ordered W0.5Mo0.5O3 (space group P4mm, no. 99), under biaxial strain of -1% in the (001) plane
functional: DFT-LDA
volume: 13 Å³/atom

alpha-cristobalite SiO2 (space group P4_12_12, no. 92)
functional: BKS (force field)
volume: 13 Å³/atom
expt.: volume 14.35 Å³/atom (diffraction)

ZnSiO3 (space group R32, no. 155)
functional: GW (G0W0@PBE)
calculated band gap: 5.5 eV

Pb3ZnSSe3 (space group R3m, no. 160)
functional: revTPSS
remark: doubtful: it includes the strain energy of another functional's geometry
energy of formation: -0.4 eV/atom

Al4TeSeS2 (space group P3m1, no. 156)
functional: DFT-LDA
volume: 24 Å³/atom

Ag
functional: DFT (PBEsol)
density of states within about 0.2 eV of the Fermi level: 0.259 states/eV per atom
mean Fermi velocity: 14.50 10⁵ m/s
shear modulus (Hill average): 33.25 GPa
Young's modulus (Hill average): 90.81 GPa
elastic constant C11: 133.1 GPa
elastic constant C12: 102.4 GPa
expt.: shear modulus 29 GPa (polycrystal, cast block, average over directions, torsion), Young's modulus 79 GPa (polycrystal, 291 K, worked, static or longitudinal vibrations), C11 120 GPa (fcc, single crystal, 298 K), C12 89.7 GPa (fcc, single crystal, 298 K)

NbMo2S3Se3 (space group P3m1, no. 156)
functional: PBE+D3(BJ)
energy of formation: -0.9 eV/atom

intermetallic TbFeAg (space group Pnma, no. 62)
functional: DFT (PBE)
energy of formation: 0.1 eV/atom

ZrSSe, 2D form
functional: DFT-LDA
energy of formation: -1.5 eV/atom

1T-FeCl2 (space group P-3m1, no. 164)
functional: r²SCAN+rVV10
density of states within about 0.2 eV of the Fermi level: 0.696 states/eV per atom
mean Fermi velocity: 1.687 10⁵ m/s
spin polarisation near the Fermi level: -100 %
largest spin moment on one atom: 3.608 μB
expt.: FeCl2 (hexagonal, R-3m): ordered moment 4.4 μB (for Fe, neutron diffraction)

lithium tantalum oxide (LiTaO3) (space group Cmcm, no. 63)
functional: hybrid DFT (HSE06)
calculated band gap: 5.3 eV
expt.: LiTaO3 (R3c): band gap 4.6 eV

ordered Hf0.5Ti0.5Mo (space group P2/m, no. 10), at a pressure of 1.5 GPa
functional: DFT (PBEsol)
lattice constant a: 2.867 Å
lattice constant b: 4.333 Å
lattice constant c: 5.350 Å
density: 10.56 g/cm³
mean distance to the nearest neighbour: 2.683 Å
shortest distance from Hf to its first shell of neighbours: 2.723 Å

lithium hafnium oxide (Li8HfO6) (space group R-3, no. 148), under biaxial strain of +1.2% in the (11-20) plane
functional: PBE0@PBE
calculated band gap: 8.0 eV

cadmium mercury fluoride (Cd2HgF6) (space group C2/c, no. 15)
functional: DFT-LDA
volume: 13 Å³/atom

ordered Sr0.75Ca0.25Si2 (space group R32, no. 155)
functional: DFT (r2SCAN)
volume: 23 Å³/atom

intermetallic LuIn2Ga (space group P4/mmm, no. 123)
functional: PW91
elastic Debye temperature: 198.8 K